{"compound": "PtSnTiS6", "space_group": "P3m1", "method": "hybrid DFT (HSE06)", "remark": "doubtful: it includes the strain energy of another functional's geometry", "formation energy from the elements [eV atom⁻¹]": -0.74}
{"compound": "Ni2FeMg5O8", "space_group": "P4/mmm", "method": "hybrid DFT (HSE06)", "remark": "not the ground state", "formation energy from the elements [eV atom⁻¹]": -2.30}
{"compound": "Pb5Ba", "space_group": "P6/mmm", "method": "mBEEF", "remark": "doubtful: it includes the strain energy of another functional's geometry", "formation energy from the elements [eV atom⁻¹]": -0.35}
{"compound": "ZrHf3O8", "space_group": "Cm", "method": "DFT (PBEsol)", "formation energy from the elements [eV atom⁻¹]": -3.57}
{"compound": "InSiO", "space_group": "R-3m", "method": "hybrid DFT (HSE06)", "remark": "doubtful: it includes the strain energy of another functional's geometry", "formation energy from the elements [eV atom⁻¹]": -0.63}
{"compound": "In2Al3AsBi4", "space_group": "R3m", "method": "DFT (r2SCAN)", "formation energy from the elements [eV atom⁻¹]": -0.09}
{"compound": "HfYN2", "space_group": "R-3m", "method": "mBEEF", "formation energy from the elements [eV atom⁻¹]": -1.91}
{"compound": "CuRb2Cs3SbP", "space_group": "R3m", "method": "hybrid DFT (HSE06)", "formation energy from the elements [eV atom⁻¹]": -0.33}
{"compound": "AlFeBi2O6", "space_group": "P4/mmm", "method": "DFT-LDA", "remark": "doubtful: it includes the strain energy of another functional's geometry", "formation energy from the elements [eV atom⁻¹]": -1.95}
{"compound": "Ni4FeGa5", "space_group": "P4/mmm", "method": "PET-OMat-S (machine-learned potential)", "formation energy from the elements [eV atom⁻¹]": -0.30}
{"compound": "RhCoFe4", "space_group": "F-43m", "method": "hybrid DFT (HSE06)", "formation energy from the elements [eV atom⁻¹]": -0.06}
{"compound": "Ga5AsSb4", "space_group": "I-4", "method": "LAK", "formation energy from the elements [eV atom⁻¹]": -0.32}
{"compound": "MnFeZn4", "space_group": "Immm", "method": "MACE-MPA-0 (machine-learned potential)", "formation energy from the elements [eV atom⁻¹]": 0.04}
{"compound": "cubic ZrBaO3", "space_group": "Pm-3m", "system": "initial space group P4/mbm", "method": "DFT (PBEsol)", "formation energy from the elements [eV atom⁻¹]": -3.42, "measured": "formation enthalpy -1780 kJ/mol (298 K, Barin's thermochemical tables)"}
{"compound": "SrHOBr", "space_group": "C2/m", "method": "SevenNet-l3i5 (machine-learned potential)", "formation energy from the elements [eV atom⁻¹]": -2.05}
{"compound": "Pd3Pt5", "space_group": "R-3m", "method": "SevenNet-0 (machine-learned potential)", "formation energy from the elements [eV atom⁻¹]": -0.04}
{"compound": "Sn2PbSe2Te", "space_group": "Cmc2_1", "method": "DFT-LDA", "remark": "doubtful: it includes the strain energy of another functional's geometry", "formation energy from the elements [eV atom⁻¹]": -0.41}
{"compound": "ZnInAlTe4", "space_group": "I-4", "method": "DFT (PBEsol)", "formation energy from the elements [eV atom⁻¹]": -0.36}
{"compound": "CdGeBr4", "space_group": "C2/m", "method": "r²SCAN+rVV10", "formation energy from the elements [eV atom⁻¹]": -0.99}
{"compound": "C7H4BrNS", "space_group": "P2_1", "method": "DFT-LDA", "remark": "doubtful: it includes the strain energy of another functional's geometry", "formation energy from the elements [eV atom⁻¹]": 0.04}
{"compound": "ZrWSe4", "space_group": "Cmm2", "method": "rSCAN", "remark": "doubtful: it includes the strain energy of another functional's geometry", "formation energy from the elements [eV atom⁻¹]": -0.90}
{"compound": "NiFe3", "space_group": "P4/mmm", "method": "DFT (r2SCAN)", "formation energy from the elements [eV atom⁻¹]": -0.04}
{"compound": "Pt3MoSe5Te3", "space_group": "P3m1", "method": "PET-OMAD-S (machine-learned potential)", "remark": "doubtful: it includes the strain energy of another functional's geometry", "formation energy from the elements [eV atom⁻¹]": -0.29}
{"compound": "CuCaOTe", "space_group": "P4/nmm", "method": "MS-B86bl", "formation energy from the elements [eV atom⁻¹]": -1.07}